La2OS2 (Pnma)
functional: PBE+D3(BJ)
remark: doubtful: it includes the strain energy of another functional's geometry
ΔE_f: -2.84 eV atom⁻¹

ordered GaAlSe1.5S1.5 (Cm)
functional: DFT-PBE
remark: doubtful: it includes the strain energy of another functional's geometry
ΔE_f: -0.70 eV atom⁻¹

NbSiC2 (P3m1)
functional: PET-OMat-S (machine-learned potential)
ΔE_f: 0.03 eV atom⁻¹

Fe3C2 (I4/mmm)
functional: DFT-PBEsol
remark: doubtful: it includes the strain energy of another functional's geometry
ΔE_f: 0.29 eV atom⁻¹

ordered Si1.5Sn0.5C (Cm)
functional: PET-OMat-S (machine-learned potential)
ΔE_f: 0.55 eV atom⁻¹

LuSc2N3 (P-3m1)
functional: DFT-PBEsol
ΔE_f: -2.07 eV atom⁻¹

ordered Hf0.5Zr0.5Sn2S4Se2 (Cm)
functional: PBE+D3(BJ)
ΔE_f: -0.83 eV atom⁻¹

rock-salt SnTe (Fm-3m)
functional: SCAN
remark: doubtful: it includes the strain energy of another functional's geometry
ΔE_f: -0.21 eV atom⁻¹
expt.: formation enthalpy = -60.67 kJ/mol

PdTeSe (P3m1)
functional: DFT (LDA)
remark: doubtful: it includes the strain energy of another functional's geometry
ΔE_f: -0.35 eV atom⁻¹

Co2NiRuSi8 (P4/mmm)
functional: PET-OMat-S (machine-learned potential)
ΔE_f: -0.39 eV atom⁻¹

ZrTiSi4 (F222)
functional: DFT-PBEsol
remark: doubtful: it includes the strain energy of another functional's geometry
ΔE_f: -0.63 eV atom⁻¹

ScSbSeTe2 (R3m)
functional: DFT (LDA)
remark: doubtful: it includes the strain energy of another functional's geometry
ΔE_f: -0.79 eV atom⁻¹

Co2FeAl (P4/mmm)
functional: rVV10
remark: doubtful: it includes the strain energy of another functional's geometry
ΔE_f: -0.32 eV atom⁻¹
expt.: Co2FeAl (alloy, Pm-3m): formation enthalpy = -90 kJ/mol, or -0.2332 eV/atom (298 K, high-temperature direct synthesis calorimetry)

ordered CdTe0.75Se0.25 (P-43m)
functional: SevenNet-l3i5 (machine-learned potential)
ΔE_f: -0.50 eV atom⁻¹

CuPt-ordered InGaAs2 (R3m)
functional: DFT-PBE
ΔE_f: -0.28 eV atom⁻¹

TiSiC2 (Cm)
functional: DFT-PBE
ΔE_f: -0.13 eV atom⁻¹